First-principles data

LDA gives cubic KBaV2O6 [Fm-3m] (on the lattice of KBaTa2O6) a DOS within ~0.2 eV of E_F of 0.268 states/eV per atom and a max. atomic spin moment m_s of 0.000 μB. HSE06+BSE gives tetragonal NaGaO2 [I-42d] a n(589 nm) with excitonic effects of 1.860. PBEsol gives trigonal ordered In0.75Al0.25Sb [P3m1] a volume of 33 Å³/atom. PBEsol gives cubic MnAl [Pm-3m] (-0.8% biaxial strain in the (110) plane) (remark: doubtful) an elastic strain energy of 1.576 meV atom⁻¹. HSE06 predicts that tetragonal ordered In0.4Al0.6N [I-4m2] has a volume of 12 Å³/atom. PET-OMAD-S (machine-learned potential) predicts that rhombohedral Cd3BeS3Te [R3m] has a volume of 24 Å³/atom. BEEF-vdW predicts that rhombohedral LaFeO3 [R-3c] (-2.4% biaxial strain in the (0001) plane) has a DOS within ~0.2 eV of E_F of 0.567 states/eV per atom, a spin polarization near E_F of -61.55 % and a max. atomic spin moment m_s of 2.876 μB. Measurements on unstrained LaFeO3 (orthorhombic perovskite, Pnma) find an ordered moment of 3.9 μB (for Fe). MACE-MPA-0 (machine-learned potential) predicts that L12 NiAu3 [Pm-3m] has a lowest ω_opt(Γ) (< 0 if imaginary) of 76.74 cm-1.